Computed values

tetragonal RhAu₃Cu₄ [I4/mmm] | DFT-HSE06 | ΔH_f: -0.05 eV per atom
SnS2 [P21/c] | TPSS | calculated E_g^dir: 2.255 eV; vs measured: SnS2 (P-3m1): smallest direct gap = 2.88 eV (optical measurement)
monoclinic Y₂Cd₃Si₂ [C2/m] | DFT-r2SCAN | ΔH_f: -0.48 eV per atom
triclinic C₈H₁₂O₄ [P1̄] | DFT (LDA) (remark: doubtful) | electron effective mass m*: 4.49 mₑ
Sn6Pb5Si5 [P3m1], on the lattice of Sn6Ge5Si5 | DFT-r2SCAN | ⟨d_NN⟩: 2.520 Å | average Pb-site bond length (4 nearest neighbors): 2.657 Å
orthorhombic CsRb₃P₂F₁₀ [Pmm2] | DD-PBE0 | calculated bandgap energy: 8.57 eV
delafossite PdCoO₂ [R3̄m], +2% uniaxial strain along [0001] | DFT-r2SCAN | unit-cell edge length a: 2.810 Å | unit-cell parameter c: 18.11 Å | density ρ: 7.937 g/cc | ⟨d_NN⟩: 1.932 Å | shortest center-to-vertex distance in the Pd coordination polyhedron: 2.034 Å | longest Pd–neighbour distance in the first coordination sphere: 2.034 Å; vs measured: unstrained PdCoO2 (3R delafossite, R-3m): a = 2.83, c = 17.73 Å (300 K)
orthorhombic Mn₅Rh [Amm2] | DFT-PBEsol | mean atomic volume: 10.9 Å^3/atom
monoclinic C₃₁H₁₉N₃ [Cc], -1.5% biaxial strain in the (001) plane | CAM-B3LYP | calculated E_g^dir: 6.012 eV
orthorhombic Mo₃Co₃Pt₂ [Pmm2] | DFT-r2SCAN (remark: without LO-TO splitting) | highest-frequency Γ mode without LO–TO splitting: 274 cm-1
monoclinic Mn₂RhSe₄ [C2/m], spins up-up-down | N12 (remark: doubtful: it relaxed to a cell whose proportions differ from the given one's by over 8%) | maximum atom-resolved spin moment: 1.596 μB | E − E(FM start): 7.692 meV per Mn atom
monoclinic KZnSbBr₂Cl₄ [C2] | PET-OMat-S (machine-learned potential) | ΔH_f: -1.28 eV per atom
tetragonal SrNi₂Si₂ [I4/mmm] | SevenNet-0 (machine-learned potential) | elastic stiffness constant C44: 30.35 GPa | Poisson's ratio (Voigt–Reuss–Hill average): 0.327 | longitudinal wave velocity of the polycrystalline aggregate: 4.769 km/s | transverse elastic wave velocity in the polycrystal: 2.419 km/s | Debye temperature Θ_D from the average sound velocity: 315.6 K
orthorhombic MgCd₃Se₃Te [Pmm2], on the lattice of MgPb3Se3Te | DFT-HSE06 (remark: doubtful: a control may not isolate what it is meant to, or may not be quite as described) | calculated bandgap energy: 0.44 eV
Pt5Cu [P-6m2] | DFT-HSE06 | density of states within about 0.2 eV of the Fermi energy: 0.835 states/eV per atom
orthorhombic PdZn₄ [Immm] | DFT-PBEsol | density of states within about 0.2 eV of the Fermi energy: 0.279 states/eV per atom